{"formula": "ordered SnS1.5Se0.5", "sg": "Ima2", "xc": "PBE", "enthalpy of formation [eV/atom]": -0.4}
{"formula": "Sr2BaCl6", "sg": "P-6", "xc": "PBEsol", "incompressibility [GPa]": 42}
{"formula": "H-phase Ti2CS", "case": "neutral Ti-site vacancy, 32-site supercell, all Δμ = 0 relative to the elemental phases", "xc": "r2SCAN", "formation enthalpy [eV]": 4.6}
{"formula": "VHf3Se8", "sg": "C2/m", "case": "ultrathin sheet, 2 layers thick", "xc": "optB88-vdW", "remark": "doubtful", "near-Fermi-level density of states (DOS, window half-width ≈ 0.2 eV) [states/eV per atom]": 0.502}
{"formula": "Y3SiF5", "sg": "P-62m", "case": "neutral Y vacancy, 27-atom cell", "xc": "PBEsol", "maximum site-projected spin moment [μB]": 0.086}
{"formula": "r-BN", "sg": "R3m", "case": "ultrathin sheet, 3 layers thick", "experimental value": "BN (hexagonal (h-BN), P63/mmc): smallest direct gap 6.4 eV (film, 300 K, photocurrent spectroscopy)", "xc": "rev-vdW-DF2", "calculated lowest direct bandgap [eV]": 4.370}
{"formula": "NiPd2RuGe2", "sg": "P-4m2", "case": "Mn substitutional on Ru, site fraction 1/4", "xc": "PBE", "ΔE_sub [eV]": -0.4}
{"formula": "ordered In0.5Ga0.5N", "sg": "Cm", "xc": "PBE+D3(BJ)", "enthalpy of formation [eV/atom]": -0.3}
{"formula": "Bi2Ni", "sg": "C2/m", "case": "(001) surface, film 21.8 angstroms in thickness", "xc": "SevenNet-0 (machine-learned potential)", "surface formation energy [J/m^2]": 0.2}
{"formula": "Ru2VTa", "sg": "P4/mmm", "case": "(110) surface, film 6.2 angstroms in thickness", "xc": "r2SCAN", "work function φ [eV]": 4.7}
{"formula": "Pb2F2ClBr", "sg": "P4mm", "case": "neutral Pb-on-Br antisite, 24-atom cell, from the pure elements", "xc": "PBEsol", "formation enthalpy [eV]": 4.5}
{"formula": "B3PAsSb", "sg": "P3m1", "case": "(11-20) surface, 3.4 Å film", "xc": "PET-MAD-S 1.6 (machine-learned potential)", "surface formation energy [J/m^2]": 1.0}
{"formula": "SnMgTiTe4", "sg": "R3m", "case": "sheet, 2 layers", "xc": "rev-vdW-DF2", "near-Fermi-level density of states (DOS, window half-width ≈ 0.2 eV) [states/eV per atom]": 0.527, "DOS spin polarization near EF [%]": 54.95, "maximum site-projected spin moment [μB]": 0.507}
{"formula": "ordered In0.5Ga0.25Al0.25N", "sg": "Cm", "case": "(010) surface, film 5.0 angstroms in thickness", "xc": "HSE06@PBE", "ionization energy [eV]": 6.1}
{"formula": "Fe2KAs2", "sg": "I4/mmm", "case": "(101) surface, film 3.6 angstroms in thickness", "xc": "r2SCAN", "work function φ [eV]": 4.5}
{"formula": "ReMoS4", "sg": "Cm", "case": "ultrathin sheet, 1 monolayer", "xc": "PBE+D3(BJ)", "cleavage energy [J/m^2]": 0.6}
{"formula": "Mg4HfTiO8", "sg": "P2221", "case": "neutral Mg vacancy (site 2 of 3), 28-atom cell", "xc": "r2SCAN", "average outward relaxation of the first-neighbor shell around the defect [Å]": 0.157, "max. displacement of host atoms [Å]": 0.246}
{"formula": "β-SrSi2", "sg": "I41/amd", "case": "(100) surface, 4.4 Å film", "xc": "r2SCAN", "work function φ [eV]": 2.8}
{"formula": "TlMo3Te3", "sg": "P63/m", "xc": "PET-OMAD-S (machine-learned potential)", "enthalpy of formation [eV/atom]": -0.3}
{"formula": "PbSiC2", "sg": "P3m1", "case": "(11-20) surface, film 5.1 angstroms in thickness", "xc": "rSCAN", "remark": "doubtful: it includes the strain energy of another functional's geometry", "surface formation energy [J/m^2]": 0.9}
{"formula": "In5AuNi2Pd2", "sg": "Pm", "xc": "PET-OMat-S (machine-learned potential)", "polycrystalline shear modulus in the Voigt-Reuss-Hill approximation [GPa]": 31.62, "aggregate Young's modulus Y (VRH) [GPa]": 85.31, "Poisson's ratio from the Hill-averaged bulk and shear moduli": 0.349}
{"formula": "TiP", "sg": "P63/mmc", "case": "neutral H at an interstitial site, periodic cell with 32 atoms", "xc": "PBEsol", "near-Fermi-level density of states (DOS, window half-width ≈ 0.4 eV) [states/eV per atom]": 0.389}
{"formula": "Al2PtTa", "sg": "Pmc21", "case": "(010) surface, film 17.0 angstroms in thickness", "xc": "LDA", "work function φ [eV]": 4.3}
{"formula": "ZnYSiN3", "sg": "Cc", "xc": "r2SCAN", "calculated Eg [eV]": 2.6}
{"formula": "AuCoFe2", "sg": "Pmmm", "case": "(110) surface, film 6.4 angstroms in thickness", "xc": "MACE-MPA-0 (machine-learned potential)", "surface formation energy [J/m^2]": 1.4}
{"formula": "ordered Sn0.5GeSi1.5N4", "sg": "Pm", "xc": "PBEsol", "polycrystalline shear modulus in the Voigt-Reuss-Hill approximation [GPa]": 79.61, "aggregate Young's modulus Y (VRH) [GPa]": 204.2}
{"formula": "Sn2HgAu9", "sg": "C2", "case": "(100) surface, film 8.7 angstroms in thickness", "xc": "r2SCAN", "work function φ [eV]": 4.6}
{"formula": "CoCrFeO4", "sg": "Imma", "xc": "PBE", "remark": "not the ground state", "near-Fermi-level density of states (DOS, window half-width ≈ 0.4 eV) [states/eV per atom]": 0.572, "DOS spin polarization near EF [%]": -51.98, "maximum site-projected spin moment [μB]": 2.786, "ΔE_mix vs. Fd-3m CoFe2O4 and Fd-3m CoCr2O4 [meV/atom]": 2.652}
{"formula": "2H-WTe2", "sg": "P63/mmc", "case": "Se substituting for Te, 1 in 16", "xc": "rev-vdW-DF2", "a [Å]": 3.520, "lattice constant c [Å]": 14.09, "average distance from the impurity site to the 3 nearest atoms [Å]": 2.563, "relative change in volume per atom [%]": -1.052}
{"formula": "ordered W0.5Mo0.5SeTe", "sg": "P-6m2", "case": "Ta substitutional on Mo, site fraction 1/4", "xc": "rev-vdW-DF2", "calculated max. energy gap near EF [eV]": 0.691, "calculated energy separation between the highest filled and lowest empty states [eV]": 0.000}
{"formula": "Ge3SSeTe", "sg": "P3m1", "case": "(11-20) surface, film 5.9 angstroms in thickness", "xc": "PBE0@PBE", "calculated Eg [eV]": 1.6}
{"formula": "ordered Hf0.5Zr0.5GeO4", "sg": "C2", "case": "In substitutional on Ge (site 2 of 2), site fraction 1/4", "xc": "PBEsol", "remark": "doubtful: it relaxed to a cell whose proportions differ from the given one's by over 8%", "calculated max. energy gap near EF [eV]": 4.005, "calculated energy separation between the highest filled and lowest empty states [eV]": 0.000}